When POF (space group P21) (uniaxial strain ε = +3.6% along [001]) is calculated with rVV10, the mean electron effective mass is 1.68 m_e. We ran LDA on rosiaite-type lead metaantimonate (under biaxial strain of -4.5% in the (0001) plane) and found that its mean electron effective mass is 0.36 m_e. We ran r2SCAN on Ba3In2O5Se (space group P4/mmm) and found that its mean electron effective mass is 0.22 m_e. When 51R-carborundum is calculated with PBEsol, the mean electron effective mass is 0.48 m_e. In the lab, SiC (α, wurtzite, P63mc) shows an electron mass of 0.6 m_e. When Li3TaS3Te (space group R3m) is calculated with PBEsol (remark: doubtful), the mean electron effective mass is 1.71 m_e. We ran r2SCAN on BaHfAs2O8 (space group P-3m1) and found that its mean electron effective mass is 0.49 m_e. We ran r2SCAN on PbGeSeO6 (space group P312) and found that its mean electron effective mass is 0.43 m_e. When bismuth oxyselenide (Bi2O2Se) (space group I4/mmm) (under +1.5% shear between [001] and [100]) is calculated with HISS+SOC, the mean electron effective mass is 0.21 m_e. In the lab, unstrained Bi2O2Se (tetragonal anti-ThCr2Si2 type, I4/mmm) shows an electron mass of 0.17 m_e (single crystal, in the basal plane, Shubnikov-de Haas). We ran rev-vdW-DF2 on MgSn5O6 (space group P4mm) (at 3 GPa) (remark: doubtful: the gap is so narrow that the bands may be inverted) and found that its mean electron effective mass is 0.30 m_e. We ran rVV10 on C22H18O2 (space group P-1) (under 2 GPa) (remark: doubtful) and found that its mean electron effective mass is 4.89 m_e. We ran r2SCAN on BaSrGa2Cl10 (space group Imm2) and found that its mean electron effective mass is 0.68 m_e. When LaBi2O4Cl (space group P4/mmm) (under biaxial strain of +1% in the (001) plane) is calculated with vdW-DF-C09, the mean electron effective mass is 0.27 m_e. When a 2D sheet of ordered W0.5Mo0.5S1.5Te0.5 is calculated with r2SCAN, the mean electron effective mass is 0.46 m_e. When rubidium cesium niobium oxide (Rb2CsNbO4) (space group I-42m) is calculated with AM05, the mean electron effective mass is 0.55 m_e. When CaGeCl4 (space group C2/m) (at the lattice parameters of CaSnCl4) is calculated with rSCAN (remark: doubtful), the mean electron effective mass is 0.84 m_e. When potassium calcium lead iodide (K2CaPbI6) (space group Fm-3m) is calculated with PBEsol+D3(BJ), the mean electron effective mass is 0.32 m_e. When Rb2K2CdBi2 (space group R-3m) (+1% biaxial strain in the (10-10) plane) is calculated with r2SCAN, the mean electron effective mass is 0.20 m_e. When C10H6Se2 (space group P-1) is calculated with r2SCAN+rVV10, the mean electron effective mass is 1.35 m_e. We ran r2SCAN on yttrium(III) fluoride (YF3) (space group Pmmn) and found that its mean electron effective mass is 2.38 m_e. When C5H10N10S2 (space group P-1) is calculated with LDA, the mean electron effective mass is 2.69 m_e. We ran HSE06 on sodium sulfhydrate (NaHS) (space group Pmc21) and found that its mean electron effective mass is 0.43 m_e. We ran r2SCAN+D3(BJ) on C10H18Br2N4O2Sn (space group P-1) and found that its mean electron effective mass is 2.21 m_e. We ran r2SCAN+D3(BJ) on C4H6N2O4 (space group P-1) (under 1 GPa) (remark: doubtful) and found that its mean electron effective mass is 5.08 m_e. When HAlTeO5 (space group C2/c) is calculated with PBEsol, the mean electron effective mass is 0.43 m_e. When elemental nitrogen (N) (space group P-1) is calculated with vdW-DF-cx, the mean electron effective mass is 1.44 m_e. When hcp argon (space group P63/mmc) (under 2 GPa) is calculated with r2SCAN+D3(BJ), the mean electron effective mass is 0.50 m_e. In the lab, Ar (solid, Fm-3m) at ambient pressure shows an electron mass of 0.5 m_e (from Wannier series of Xe impurity, impurity exciton spectra). When ordered BaSe0.8Te0.2 (space group I4/m) is calculated with HSE06 (remark: doubtful), the mean electron effective mass is 0.40 m_e. When Sr3As2O8 (space group R-3m) is calculated with PBEsol, the mean electron effective mass is 0.40 m_e. We ran optB88-vdW on ordered Ba0.5Sr0.5Pb2O3 (space group Amm2) (at the lattice parameters of BaSrSn4O6) and found that its mean electron effective mass is 0.30 m_e. We ran r2SCAN on α-dimagnesium tricarbide (under 12 GPa) and found that its mean electron effective mass is 0.45 m_e. We ran v2-sregTM on cubic sodium metaniobate (under 4 GPa) (remark: doubtful) and found that its mean electron effective mass is 0.40 m_e. When scandium gallium nitride (Sc5GaN6) (space group C2/m) (under biaxial strain of +2% in the (001) plane) is calculated with SCAN (remark: doubtful), the mean electron effective mass is 0.33 m_e.